Zn4SSe2Te (Pmm2), +2% uniaxial strain along [100], other dimensions held / DFT (PBE) / effective mass of electrons: 0.11 mₑ
double perovskite Ba2YNbO6, uniaxial [111] strain of -0.75% / HSE06@PBE / calculated E_g^dir: 4.790 eV; vs expt.: unstrained Ba2YNbO6 (Fm-3m): band gap 3.8 eV (powder, diffuse reflectance)